We ran LDA on SeSn₃Te₅ [R3, No. 146] and found that its enthalpy of formation is -0.15 eV per atom.
When wurtzite CdSe [P6₃mc, No. 186] (-2% biaxial strain parallel to (101̄0)) is calculated with GGA-PBEsol (remark: without LO-TO splitting), the highest-frequency Γ mode without LO–TO splitting is 191 cm^-1.
We ran GGA-PBEsol on CaLi₂Sn₂Sr [P3̄m1, No. 164] and found that its bulk elastic modulus is 33 GPa.
We ran GGA-PBEsol on Al₃CuTi [I4mm, No. 107] and found that its min. optical phonon freq. at Γ (imag. as negative) is 120.0 cm^-1.
We ran MACE-MPA-0 (machine-learned potential) on GaMgRu [Pmmm, No. 47] and found that its enthalpy of formation is -0.23 eV per atom.
We ran r2SCAN+SOC on SiZr₃ [Pm3̄n, No. 223] and found that its N(E) within ~0.4 eV of EF is 1.149 states/eV per atom.
When Au2PdZn [P4/mmm] is calculated with SOGGA (remark: doubtful), the mean magnitude of the group velocity on the Fermi surface is 8.371 10⁵ m/s.
When AlLu₂Si₂ [Immm, No. 71] (fixed Hf₂AlSi₂ cell) is calculated with r²SCAN, the electron-phonon coupling strength λ is 0.283 and the electronic mean free path ℓ at 300 K is 10.70 nm.
Measurements on HfNi (Cmcm) find a formation enthalpy of -0.501 eV per atom (by direct synthesis calorimetry). We ran WC on B33 HfNi [Cmcm, No. 63] (remark: doubtful: it includes the strain energy of another functional's geometry) and found that its enthalpy of formation is -0.53 eV per atom.
When AgAlSe₄Zn₂ [I4̄2m, No. 121] is calculated with PET-MAD-S 1.6 (machine-learned potential), the elastic tensor component C44 is 31.19 GPa, the VRH Poisson's ratio is 0.326, the longitudinal wave speed cL in a polycrystal is 4.161 km s⁻¹, the shear sound speed (polycrystalline) is 2.113 km s⁻¹ and the Debye temperature from elastic wave velocities is 245.6 K.
We ran r²SCAN on La4Zn2O [I4/mmm] and found that its ab-plane electron-phonon resistivity at 300 K is 50.96 μΩ cm, its c-axis ρe-ph at 300 K is 57.57 μΩ cm, its electron-phonon coupling strength λ is 0.261 and its electronic mean free path ℓ at 300 K is 6.639 nm.
We ran M06-HF on BiLi₂O₆Ta [R3, No. 146] (+0.5% biaxial strain parallel to (0001)) and found that its calculated bandgap energy is 9.26 eV.
When Al₂Ga₂InN₅ [Cm, No. 8] is calculated with PET-MAD-S 1.6 (machine-learned potential), the Voigt–Reuss–Hill shear modulus is 105.0 GPa, the E_Hill is 265.4 GPa, the largest normal-mode wavenumber at the simulation cell's Brillouin-zone center is 756.3 cm^-1, the Ga₃Al₂N₅–In₃Al₂N₅ mixing energy (Imm2 endmembers as reference) is 17.99 meV/atom, the VRH Poisson's ratio is 0.264 and the HV (empirical estimate) is 15.86 GPa.
We ran vdW-DF3-opt2 on Al₅C₃N [P6₃mc, No. 186] (under uniaxial strain of -0.5% in the [112̄0] direction) and found that its elastic strain energy is 0.271 meV/atom and its applied uniaxial stress (σ > 0 for tension) is -1.432 GPa.
When NaBO2 [I-42d] is calculated with HSE06, the calculated bandgap energy is 8.20 eV.
When Au₅W [Cmmm, No. 65] is calculated with r²SCAN (remark: without LO-TO splitting), the highest-frequency Γ mode without LO–TO splitting is 145 cm^-1.
When LiZn2AlO4 [I-42m] is calculated with EV93, the hole effective mass (harmonic mean over directions) is 1.123 m_e.
When Br₂ClRb₃ [P3̄m1, No. 164] (at a pressure of 0.5 GPa) is calculated with LDA, the min. optical phonon freq. at Γ (imag. as negative) is 57.53 cm^-1, the average ε∞ is 2.701, the long-wavelength refractive index n∞ averaged over polarisation directions is 1.644 and the optical anisotropy Δn (ne − no) is -0.001.
When CaIrSn [P4/nmm, No. 129] (at a pressure of 3 GPa) is calculated with r2SCAN+SOC, the mean atomic volume is 22.2 Å³ per atom.
When Y2ZnC [P63/mmc] is calculated with GGA-PBEsol, the enthalpy of formation is -0.23 eV per atom.
When Ag₂InSb₂Sn [R3m, No. 160] (under uniaxial strain of -0.75% in the [0001] direction) is calculated with HSEsol, the mean atomic volume is 24.8 Å³ per atom.
We ran r²SCAN on InLuO₈V₂ [I4̄, No. 82] and found that its mean atomic volume is 11.1 Å³ per atom.
We ran r²SCAN on CGe₄Si [P3m1, No. 156] (under uniaxial strain of +1.5% in the [11̄00] direction) (remark: without LO-TO splitting) and found that its highest-frequency Γ mode without LO–TO splitting is 645 cm^-1.
We ran LDA on InGaAlAs3 [Cc] and found that its electron effective mass m* is 0.04 m_e.